Computed values

With Tersoff (force field), we obtain for ordered Ge0.25Si0.75 (space group P3m1) (+2% biaxial strain parallel to (10-10), zero out-of-plane strain) a ΔE vs. the undeformed cell of 10.99 meV per atom and an avg. in-plane stress (+ = tension) of 4.080 GPa. With r2SCAN+D3(BJ), we obtain for ordered KCl0.5Br0.5 (space group R-3m) (biaxially strained by -0.5% in the (0001) plane) a cell volume per atom of 32.5 Å³ per atom. Calculations on lanthanum lutetium oxide (space group Pnma) (biaxially strained by -0.8% in the (010) plane) with PBEsol yield a calculated direct band gap of 4.189 eV. Measurements on unstrained LaLuO3 (perovskite, Pnma) find an optical gap of 5.6 eV. With rSCAN, we obtain for Ga3AlN4 (space group P-43m) (-1% uniaxial strain along [111]) a calculated Eg of 2.80 eV. Experiment gives Al0.25Ga0.75N (alloy, amorphous) an optical gap of 4.1 eV (film, from transmission cutoff near 300 nm, UV-visible transmission). Calculations on ordered GaSe0.5S0.5 (space group P3m1) with LDA yield a hole effective mass (harmonic mean over directions) of 0.260 m0. Calculations on K2PtC2 (space group P-3m1) (under uniaxial strain of +1% in the [11-20] direction) with GLLB-SC (remark: doubtful) yield a conduction-band effective mass of 0.36 m0. With r2SCAN, we obtain for YInGa4N6 (space group Cm) a calculated direct band gap of 1.817 eV. With LDA, we obtain for cubic AlLaO3 an E_form of -3.78 eV atom⁻¹. In experiments on AlLaO3 (perovskite, R-3c), the formation enthalpy is -1801.6 kJ/mol (298 K). Calculations on a sheet of CaPb3I8 (+3% biaxial strain in its plane) with RPBE yield an IP of 6.64 eV. With rVV10, we obtain for GeBiSbTe4 (space group R3m) a cell volume per atom of 33.4 Å³ per atom. Calculations on TiSSe (space group P3m1) with rev-vdW-DF2 yield a cell volume per atom of 20.5 Å³ per atom. With PET-OMat-S+D3(BJ) (machine-learned potential), we obtain for ordered Sn0.5Ge0.5O2 (space group Cmmm) a modulus of rigidity (Hill average) of 94.33 GPa, a Young's modulus (Voigt–Reuss–Hill average) of 244.0 GPa, an isotropic Poisson ratio (VRH) of 0.293, a longitudinal sound speed in the polycrystalline material of 7.082 km/s, a vt (polycrystal) of 3.829 km/s and a ΘD (elastic) of 572.4 K. Calculations on diamond (carbon) with PBE yield a cell volume per atom of 5.7 Å³ per atom. In the lab, C (Fd-3m) shows a volume of 5.67 Å³/atom (323 K, diffraction). Calculations on MgNiO2 (space group C2/m) with rigid-ion Morse (force field) yield a compression modulus of 180 GPa. With PBE, we obtain for RbMoRuAs2 (space group I-4m2) a unit-cell parameter a of 3.892 Å, a c lattice constant of 15.50 Å, a density of 6.116 g/cm3, a mean nearest-neighbour distance of 2.743 Å, a shortest Rb nearest-neighbour distance of 3.548 Å and a longest Rb–X distance (X = first-shell neighbor) of 4.336 Å. Calculations on boron nitride (space group P-6m2) (biaxially strained by +3% in the (0001) plane) with optB88-vdW yield a cell volume per atom of 9.4 Å³ per atom. Experiment gives unstrained BN (F-43m) a volume of 5.91 Å³/atom (diffraction).